{"compound": "WMoTe₄", "space_group": "P6̄m2", "method": "r2SCAN", "remark": "doubtful: it includes the strain energy of another functional's geometry", "enthalpy of formation [eV per atom]": -0.21}
{"compound": "Nb₂WReS₈", "space_group": "P3m1", "method": "PBE+D3(BJ)", "ρ_calc [g/cm³]": 6.281, "mean nearest-neighbour distance [Å]": 2.429, "a-axis length [Å]": 3.239, "cell length c [Å]": 23.63, "mean distance d_avg of the 6 nearest atoms from the Re site [Å]": 2.392}
{"compound": "Mg₆SiSnGe", "space_group": "Imm2", "system": "+2.4% equibiaxial strain in (010)", "method": "HSEsol", "remark": "doubtful: the step to a band edge, which was taken from another method's bands, may not hold here", "theoretical minimum direct energy gap [eV]": 0.523}
{"compound": "Ge₆SSe₃Te₂", "space_group": "Pm", "method": "PET-OMAD-S (machine-learned potential)", "Hill shear modulus [GPa]": 24.15, "Hill-averaged Young's modulus [GPa]": 60.88, "ν_VRH": 0.261, "longitudinal sound velocity vl (polycrystalline) [km/s]": 3.590, "polycrystalline transverse sound velocity [km/s]": 2.042, "ΘD (elastic) [K]": 237.8}
{"compound": "Sc₂LuAlO₆", "space_group": "P6̄m2", "system": "at 6 GPa", "method": "r²SCAN0", "theoretical minimum direct energy gap [eV]": 6.413}
{"compound": "BaPb₂P₂", "space_group": "P3̄m1", "method": "r2SCAN", "remark": "without LO-TO splitting", "ω_max(Γ) [1/cm]": 277}
{"compound": "lutetium hafnate pyrochlore", "method": "PBEsol", "Hill shear modulus [GPa]": 103.3, "Hill-averaged Young's modulus [GPa]": 261.9, "elastic stiffness c11 [GPa]": 346.4, "elastic stiffness c12 [GPa]": 108.6, "elastic stiffness c44 [GPa]": 94.04}
{"compound": "W₂CoNi", "space_group": "Pmmm", "method": "revTPSS", "density of states within about 0.2 eV of the Fermi energy [states/eV per atom]": 0.735, "avg. Fermi velocity vF [10⁵ m/s]": 3.727}
{"compound": "Sn₂Si₄C₅Ge", "space_group": "P3m1", "system": "-3% equibiaxial strain in (0001), other strain components zero", "method": "rev-vdW-DF2", "mean nearest-neighbour distance [Å]": 1.978, "minimum first-shell distance around Si [Å]": 1.866, "longest Si–X distance (X = first-shell neighbor) [Å]": 1.891}
{"compound": "GaInAsSb", "space_group": "C2/m", "system": "at 6 GPa", "method": "PBEsol", "longest Ga–X distance (X = first-shell neighbor) [Å]": 3.008, "ΔV/V0 [%]": -7.410}
{"compound": "LiBiHf₂O₆", "space_group": "I4̄2m", "system": "at 8 GPa", "method": "PBE", "theoretical Eg [eV]": 2.34}
{"compound": "HfTiSe₄", "space_group": "P4̄m2", "method": "PBEsol", "density of states within about 0.2 eV of the Fermi energy [states/eV per atom]": 0.117}
{"compound": "tetragonal strontium dicarbide", "system": "-3% strain applied along the [110] axis", "method": "PET-OMAD-S (machine-learned potential)", "lowest optical phonon frequency at Γ (imaginary shown as negative) [1/cm]": 171.1}
{"compound": "Bi2TiAlO6", "space_group": "R3", "method": "PET-OMat-S (machine-learned potential)", "bulk elastic modulus [GPa]": 109}
{"compound": "Cd₂SeS", "system": "two-dimensional (2D) nanosheet", "method": "HSEsol", "VBM depth below vacuum [eV]": 5.57}
{"compound": "LuSi2NbO8", "space_group": "I-4m2", "method": "PBEsol", "enthalpy of formation [eV per atom]": -3.06}
{"compound": "LiFeVO₄", "space_group": "Cmcm", "method": "PBE+U", "enthalpy of formation [eV per atom]": -2.22}
{"compound": "MgZn5O6", "space_group": "P3m1", "method": "PBE", "ρ_calc [g/cm³]": 5.004, "mean nearest-neighbour distance [Å]": 2.000, "a-axis length [Å]": 3.291, "cell length c [Å]": 15.83, "mean distance d_avg of the 4 nearest atoms from the Mg site [Å]": 1.988}
{"compound": "FeNiHgPb", "space_group": "P4mm", "method": "PBEsol", "magnetic moment [Bohr magnetons per atom]": 0.66}
{"compound": "ScInY₂O₆", "space_group": "R3", "system": "-1% equibiaxial strain in (101̄0)", "method": "PBEsol", "remark": "doubtful", "mh* (harmonic average over directions) [m₀]": 2.671}
{"compound": "Hg₄Zn₄S₃Te₅", "space_group": "P3m1", "method": "PBEsol", "a-axis length [Å]": 4.258, "cell length c [Å]": 28.25, "ρ_calc [g/cm³]": 6.729, "mean nearest-neighbour distance [Å]": 2.557, "minimum first-shell distance around Hg [Å]": 2.514, "longest Hg–X distance (X = first-shell neighbor) [Å]": 2.801}
{"compound": "rock salt titanium mononitride", "space_group": "Fm3̄m", "system": "+1% strain applied along the [001] axis", "method": "PET-OMat-S (machine-learned potential)", "mean atomic volume [Å³ per atom]": 9.7, "experimental value": "unstrained TiN (Fm-3m): volume = 9.49 Å³/atom (diffraction)"}
{"compound": "SiGe₃O₈", "space_group": "Immm", "system": "-3% equibiaxial strain in (001), other strain components zero", "method": "GLLB-SC", "mh* (harmonic average over directions) [m₀]": 1.881}
{"compound": "cubic AlBiO₃", "system": "at 2.5 GPa", "method": "PBEsol+D3", "remark": "doubtful", "mh* (harmonic average over directions) [m₀]": 1.259}